Sr2CdWO6 (P21/c) | HSE06 hybrid DFT | computed E$_{g}$ (direct) 4.75 eV
PdAg$_{4}$Au$_{7}$ intermetallic (P2/m) | r2SCAN meta-GGA | net spin moment 0.0 μB/atom
gallium aluminum nitride Ga$_{3}$AlN$_{4}$ (Cm) | HSE06 hybrid DFT | computed band gap 3.7 eV; vs observed: Ga3AlN4 (alloy, P63mc): band gap 3.95 eV (film, 106 nm, 300 K, spectroscopic ellipsometry)
Hg$_{8}$Mg$_{2}$SeS$_{9}$ (P1) | r2SCAN+rVV10 | net spin moment 0.0 μB/atom
In3VO7 (R3m) | r2SCAN meta-GGA | net spin moment 0.0 μB/atom
GdPaZr4O12 (C2/m) | r2SCAN meta-GGA | formation energy -3.8 eV atom⁻¹
barium gold oxide Ba$_{3}$AuO$_{4}$ (Pmma) | r2SCAN meta-GGA | computed band gap 2.4 eV
barium indium selenide BaInSe (P4/nmm) | r2SCAN+rVV10 | net spin moment 0.0 μB/atom